With PBEsol, we obtain for LaYNb2O8 (C2) a volume of 12.8 Å³ per atom.

With MACE-MPA-0 (machine-learned potential), we obtain for Re3MoO12 (P4/mmm) a volume of 13.8 Å³ per atom.

With PBE, we obtain for YLuS3 (R32) a volume of 24.8 Å³ per atom.

With LDA, we obtain for chalcopyrite AgGaSe2 a volume of 23.6 Å³ per atom. In experiments on AgGaSe2 (I-42d), the volume is 24.26 Å³/atom (diffraction).

With LDA, we obtain for β-Si3N4 (P63/m) a volume of 10.3 Å³ per atom. Measurements on Si3N4 (P63/m) find a volume of 10.40 Å³/atom (295 K, diffraction).

With PET-MAD-S 1.6 (machine-learned potential), we obtain for Y4P2S3 (P-43m) a volume of 29.6 Å³ per atom.

Calculations on Ga4AsP3 (P-43m) with SevenNet-l3i5 (machine-learned potential) yield a volume of 21.4 Å³ per atom.

With PET-OMat-S (machine-learned potential), we obtain for MnCo2 (P-3m1) a volume of 10.2 Å³ per atom.